Computed values

B3LYP predicts that CdCl2-type NiCl2 (R-3m) has a calculated band gap of 3.89 eV. Experimentally, it has a band gap of 4.7 eV.
r²SCAN predicts that TaGaAs (C2, #5) has a calculated band gap of 0.00 eV.
SCAN gives ZrOTe (F-43m) a calculated band gap of 0.89 eV.
rSCAN gives In3PAsSb (Cm, #8) a calculated band gap of 0.17 eV.
HSE06@PBE gives CdZn2O3 (I-4m2, #119) a calculated band gap of 1.71 eV.
GGA-PBEsol gives LaYLu2O6 (Pm) a calculated band gap of 3.41 eV.
r²SCAN predicts that C40 chromium disilicide (P6222, #180) (+3% uniaxial strain along [0001]) has a calculated band gap of 0.62 eV. Measurements on unstrained CrSi2 (P6222) find a band gap of 0.3 eV (300 K).
GGA-PBEsol predicts that Mg4CdZnO6 (P-3m1, #164) (+2% uniaxial strain along [11-20]) has a calculated band gap of 2.13 eV.
GGA-PBEsol gives Cs2SnBr3I3 (Fmm2, #42) (+3% shear strain between [001] and [010]) a calculated band gap of 0.27 eV. In experiments on unstrained Cs2SnBr3I3 (cubic, Fm-3m), the band gap is 1.43 eV.
GGA-PBE gives NaInO (F-43m, #216) (on the lattice of NaLiO) a calculated band gap of 0.00 eV.
GGA-PBE predicts that TiCo2Al (P4/mmm) (-4.5% uniaxial strain along [001], other dimensions held) has a calculated band gap of 0.00 eV.
HSE gives Pb3Hg3S3TeSe2 (P31m, #157) a calculated band gap of 0.95 eV.
r²SCANh gives stannite CuZn2GaS4 a calculated band gap of 2.55 eV.
HSE06@PBE gives tripotassium arsenide (Fm-3m, #225) (+2% biaxial strain in the (110) plane) a calculated band gap of 1.17 eV.
GW (G0W0 from PBE) gives KLaTi2O6 (Amm2, #38) (at 8 GPa) a calculated band gap of 3.36 eV.
GGA-PBE predicts that MgCu2O4 (I41/a, #88) (at 1.5 GPa) (remark: doubtful) has a calculated band gap of 0.67 eV.
GGA-PBE predicts that Ti3Co3GeSi2 (P-6, #174) (+1.2% uniaxial strain along [1-100]) has a calculated band gap of 0.00 eV.
DFT-LDA gives Ga6AlSb7 (Imm2, #44) a calculated band gap of 0.31 eV.
DFT-LDA predicts that WZ aluminium arsenide (+1.5% uniaxial strain along [1-100], other dimensions held) has a calculated band gap of 1.53 eV. Experimentally, unstrained AlAs (F-43m) has a band gap of 2.2 eV (298 K).
r²SCAN gives an isolated sheet of stannic selenide a calculated band gap of 1.13 eV.
PBEsol0 gives titanium(IV) oxide-II a calculated band gap of 4.93 eV. Experiment gives TiO2 (Pbcn) a band gap of 3.18 eV (powder, nanostructure, valence-loss EELS and UV-VIS diffuse reflectance).
GGA-PBEsol gives Hg4Cr2As3I3 (Pm, #6) (spins alternating (010) planes) a calculated band gap of 0.00 eV.
HSE06@PBE gives ordered Mo0.5W0.5O3 (P4mm, #99) (+2.25% biaxial strain in the (001) plane) a calculated band gap of 1.75 eV.
GFN1-xTB (tight binding) predicts that W2MoS5Se (Cm) has a calculated band gap of 1.86 eV.
B3LYP predicts that KCdSb (P4/nmm, #129) (-3% biaxial strain in the (001) plane) has a calculated band gap of 0.91 eV.
GW (G0W0 from PBE) gives InGaN2 (P3m1) (+0.5% biaxial strain in the (10-10) plane) a calculated band gap of 0.46 eV. In the lab, In0.5Ga0.5N (alloy, wurtzite, P63mc) shows a band gap of 1.75 eV (film, 295 K, optical absorption).
GLLB-SC predicts that MgSnZn2O4 (P-42m, #111) has a calculated band gap of 1.62 eV.
GW (G0W0 from LDA) predicts that half-Heusler yttrium platinum antimonide has a calculated band gap of 0.70 eV. Experiment gives it a band gap of 0.16 eV (high-temperature resistivity).
GGA-PBEsol predicts that Cu2MnSnSe4 (Fmm2) has a calculated band gap of 0.00 eV. As measured, Cu2MnSnSe4 (kesterite, I-4) has a band gap of 0.88 eV (direct).
optB88-vdW gives MoSSe (Cm) (-2.4% biaxial strain in the (100) plane) a calculated band gap of 0.84 eV. Experiment gives MoSSe (Janus 1H monolayer, P3m1) an optical gap of 1.75 eV (monolayer, 77 K, photoluminescence).
GGA-PBEsol gives chromium(III) nitride (I4/mmm, #139) (-4.5% biaxial strain in the (001) plane, other dimensions held) a calculated band gap of 0.00 eV.
PBE+D3 predicts that BaSrAs4O12 (P2/m) has a calculated band gap of 2.86 eV.